Benchmark for Gd3CCl3 (I4132)

Volume
- calculated, r2SCAN: 22.44 Å³/atom
- lab: 22.09 Å³/atom (diffraction)